Calculated properties

AgCd₂InS₄ [Cm] by an optimally tuned hybrid with spin-orbit coupling → theoretical bandgap energy 1.63 eV
Ce₂InO₂ [I4/mmm] by HSE06 → theoretical bandgap energy 0.00 eV
copper thiophosphate (Cu₃PS₄) [Pmn2₁] by HSE06 → theoretical bandgap energy 2.26 eV
fluorite zirconia by HSE06 → theoretical bandgap energy 5.02 eV; vs expt.: band gap = 5.7 eV (cubic)
half-Heusler ZrRuTe by DD-r²SCANH with spin-orbit coupling → theoretical bandgap energy 1.71 eV
OsSbTe [P2₁/c] by HSE06 → theoretical bandgap energy 1.66 eV
α-gallium germanium telluride by HSE06 → theoretical bandgap energy 0.90 eV
LaGaSe2 [R-3m] by DD-r²SCANH with spin-orbit coupling → theoretical bandgap energy 1.67 eV
La₁₆VSi₁₁ [P4̄] by r2SCAN → theoretical bandgap energy 0.00 eV
CaHgO2 [R-3m] by evGW0 → theoretical bandgap energy 4.60 eV
Ba₃H₂As₄O₁₄ [C2/c] by HSE06 → theoretical bandgap energy 5.65 eV
La₂SnO [I4̄2d] by r²SCAN+rVV10 (remark: without spin-orbit coupling) → theoretical bandgap energy 0.00 eV
brannerite-type zinc metavanadate by HSE06 → theoretical bandgap energy 3.79 eV; vs expt.: band gap = 2.09 eV (powder, diffuse reflectance)
(H₃O)₄HfIrF₁₂ [P1̄] by r²SCAN+rVV10 → theoretical bandgap energy 0.74 eV
Zr₄CuAl [I422] by r2SCAN → theoretical bandgap energy 0.00 eV
Ba₃(BO₃)As [P6₃/mmc] by HSEsol → theoretical bandgap energy 2.15 eV
Ca₃Cu₁₂MgSn₁₆O₄₈ [Fmm2] by HSE06 → theoretical bandgap energy 3.16 eV
YMoB₄ [Pbam] by HSE06 → theoretical bandgap energy 0.52 eV; vs expt.: band gap = 0.28 eV (resistivity vs temperature)
La₂Si₃O₉ [P6₃/m], start: r²SCAN by GW (G0W0@r²SCAN) → theoretical bandgap energy 7.78 eV
Cu₂MgIn₂S₅ [Cm] by HSE06 → theoretical bandgap energy 1.29 eV
InAsTe₃ [R3m] by HSE06 → theoretical bandgap energy 0.42 eV
PbMgO3 [R-3] by r2SCAN → theoretical bandgap energy 1.53 eV
CsZnInSe₃ [Cmcm] by HSE06 → theoretical bandgap energy 1.90 eV
LiGe2N3 [Cmc21] by r2SCAN → theoretical bandgap energy 3.38 eV; vs expt.: band gap = 4.16 eV